How well do first-principles methods describe cubic perovskite RbMnF3?

### Debye temperature
| source | value | notes |
|---|---|---|
| r2SCAN meta-GGA | 375 K | calculated |
| DFT (PBEsol) | 356.4 K | calculated |
| LDA+U | 370.8 K | calculated |
| PET-OMat-S (machine-learned potential) | 351.9 K | calculated |
| SevenNet-0 (machine-learned potential) | 333.4 K | calculated |
| PBE+U | 374.2 K | calculated |
| r²SCAN+U | 375 K | calculated |
| lab | 376.7 K | perovskite (cubic), 300 K, from elastic constants, from room-temperature elastic constants, Hill average, ultrasonic pulse |
| lab | 376.6 K | perovskite (cubic), 295 K, from elastic constants, from room-temperature elastic constants, Hill average |
| lab | 375 K | 300 K, from elastic constants |
| lab | 386 K | single crystal, from elastic constants, from single-crystal elastic constants |

### Highest zone-center phonon (calculated without LO-TO splitting)
| source | value | notes |
|---|---|---|
| r²SCAN+U | 380 cm⁻¹ | calculated |
| lab | 379 cm⁻¹ | at room temperature, by infrared reflectivity, on a single crystal |
| lab | 379.3 cm⁻¹ | single crystal, infrared reflectivity at room temperature |

### Longitudinal speed of sound
| source | value | notes |
|---|---|---|
| PBE+U | 5.144 km/s | calculated |
| r2SCAN meta-GGA | 5.185 km/s | calculated |
| LDA+U | 5.132 km/s | calculated |
| DFT (PBEsol) | 4.997 km/s | calculated |
| r²SCAN+U | 5.16 km/s | calculated |
| PET-OMat-S (machine-learned potential) | 4.92 km/s | calculated |
| SevenNet-0 (machine-learned potential) | 4.608 km/s | calculated |
| lab | 5.115 km/s | cubic perovskite, 300 K, isotropic Hill average of measured single-crystal elastic constants, ultrasonic pulse |
| lab | 5.109 km/s | perovskite (cubic), 295 K, Hill average from single-crystal constants, ultrasonic pulse |

### Transverse speed of sound
| source | value | notes |
|---|---|---|
| PET-OMat-S (machine-learned potential) | 2.671 km/s | calculated |
| SevenNet-0 (machine-learned potential) | 2.537 km/s | calculated |
| DFT (PBEsol) | 2.634 km/s | calculated |
| PBE+U | 2.843 km/s | calculated |
| LDA+U | 2.706 km/s | calculated |
| r²SCAN+U | 2.8 km/s | calculated |
| r2SCAN meta-GGA | 2.788 km/s | calculated |
| lab | 2.811 km/s | perovskite, 300 K, Hill average of measured single-crystal constants, ultrasonic pulse |
| lab | 2.81 km/s | perovskite structure, polycrystal |

### Lattice constant a
| source | value | notes |
|---|---|---|
| r²SCAN+rVV10 | 4.212 Å | calculated |
| r²SCAN0 | 4.213 Å | calculated |
| r²SCAN+D4 | 4.226 Å | calculated |
| DFT-LDA | 4.123 Å | calculated |
| B3LYP | 4.285 Å | calculated |
| HSE06 hybrid DFT | 4.258 Å | calculated |
| HSEsol | 4.198 Å | calculated |
| DFT (PBE) | 4.287 Å | calculated |
| r²SCAN+U | 4.244 Å | calculated |
| DFT (PBEsol) | 4.207 Å | calculated |
| PBE0 | 4.256 Å | calculated |
| RPBE | 4.391 Å | calculated |
| PBE+D3 | 4.274 Å | calculated |
| r2SCAN meta-GGA | 4.225 Å | calculated |
| lab | 4.24 Å | - |

### C11
| source | value | notes |
|---|---|---|
| r²SCAN+U | 122 GPa | calculated |
| lab | 117.4 GPa | single crystal, 300 K, sound velocity |
| lab | 117 GPa | single crystal, 298 K, adiabatic |
| lab | 116.5 GPa | 298 K, Brillouin light scattering |

### Density
| source | value | notes |
|---|---|---|
| DFT (PBEsol) | 4.403 g/cm³ | calculated |
| HSE06 hybrid DFT | 4.25 g/cm³ | calculated |
| r²SCAN+rVV10 | 4.39 g/cm³ | calculated |
| r²SCANh | 4.36 g/cm³ | calculated |
| r²SCAN+U | 4.29 g/cm³ | calculated |
| DFT (PBE) | 4.16 g/cm³ | calculated |
| r2SCAN meta-GGA | 4.32 g/cm³ | calculated |
| lab | 4.31 g/cm³ | - |
| lab | 4.317 g/cm³ | cubic perovskite, 300 K, X-ray density |
| lab | 4.3 g/cm³ | 298 K, X-ray density |

### Poisson's ratio
| source | value | notes |
|---|---|---|
| SevenNet-0 (machine-learned potential) | 0.282 | calculated |
| DFT (PBEsol) | 0.307 | calculated |
| r²SCAN+U | 0.29 | calculated |
| r2SCAN meta-GGA | 0.292 | calculated |
| PBE+U | 0.28 | calculated |
| LDA+U | 0.307 | calculated |
| PET-OMat-S (machine-learned potential) | 0.291 | calculated |
| lab | 0.284 | cubic perovskite, 300 K, Hill average of measured single-crystal elastic constants, ultrasonic pulse |
| lab | 0.283 | perovskite (cubic), 295 K, Hill average from single-crystal constants, ultrasonic pulse |

### Néel temperature
| source | value | notes |
|---|---|---|
| r²SCAN+U | 76 K | calculated |
| r²SCAN+U fit to orders, Monte Carlo | 75 K | calculated |
| lab | 83 K | perovskite |
| lab | 82.9 K | - |
| lab | 82 K | single crystal, ultrasonic attenuation |
| lab | 83.05 K | - |

### C12
| source | value | notes |
|---|---|---|
| r²SCAN+U | 42.6 GPa | calculated |
| lab | 42.2 GPa | single crystal, 300 K, sound velocity |
| lab | 42.1 GPa | single crystal, 298 K, adiabatic |